Simulation summary

tiemannite (mercury(II) selenide), Ca atom occupying a Hg lattice site (Ca_Hg), 1 in 16
functional: PBE0
theoretical widest gap near the Fermi level: 0.640 eV
theoretical gap between filled and empty levels: 0.640 eV
experiment: undoped HgSe (F-43m): band gap 0.0 eV (zero-gap material)

gallium aluminum nitride GaAl2N3 (C2/m), neutral Ga-on-Al antisite (Ga_Al) (site 2 of 2), 48-atom cell
functional: hybrid DFT (HSE06)
theoretical widest gap near the Fermi level: 4.114 eV
theoretical gap between filled and empty levels: 4.114 eV
experiment: GaAl2N3 (alloy, P63mc): band gap 4.87 eV (film, optical transmittance and reflectance)